Calculated properties

HSE06 hybrid DFT predicts that Ag1 Ba1 Ce1 S1 Se2 (space group No. 63) has a calculated band gap Eg of 2.3 eV.

r2SCAN meta-GGA gives Fe2 Ta1 (space group No. 227) a calculated band gap Eg of 0.0 eV. When Fe2 Ta1 (P63/mmc) is measured, the band gap is 0 eV (metallic, no gap).

HSE06 hybrid DFT gives Bi1 Ca1 O6 Ru1 (space group No. 163) a calculated band gap Eg of 2.0 eV.

HSE06 hybrid DFT gives Br8 K3 Ni1 Rb3 (space group No. 166) a calculated band gap Eg of 4.0 eV.

HSE06 hybrid DFT predicts that Dy1 Tb2 Te6 Tl3 (space group No. 12) (remark: 4f levels left out) has a calculated band gap Eg of 0.9 eV.

HSE06 hybrid DFT predicts that Ag2 F9 Rb3 (space group No. 164) has a calculated band gap Eg of 2.8 eV.

HSE06 hybrid DFT gives Hg2Ta2O7 (space group Fd-3m) a calculated band gap Eg of 2.1 eV. As measured, it has a band gap of 1.8 eV (n-type electrode).

r2SCAN meta-GGA predicts that Pt5 Sc4 Zn1 (space group No. 123) has a calculated band gap Eg of 0.0 eV.

HSE06 hybrid DFT gives Fr1 Mn1 P1 (space group No. 129) a calculated band gap Eg of 1.2 eV.

HSE06 hybrid DFT predicts that Al1 Li3 S6 Y2 (space group No. 12) has a calculated band gap Eg of 2.8 eV.

HSE06 hybrid DFT gives Ca2 Cl2 O8 S2 (space group No. 12) a calculated band gap Eg of 3.9 eV.

HSE06 hybrid DFT predicts that ScPS (space group P4/nmm) has a calculated band gap Eg of 0.0 eV.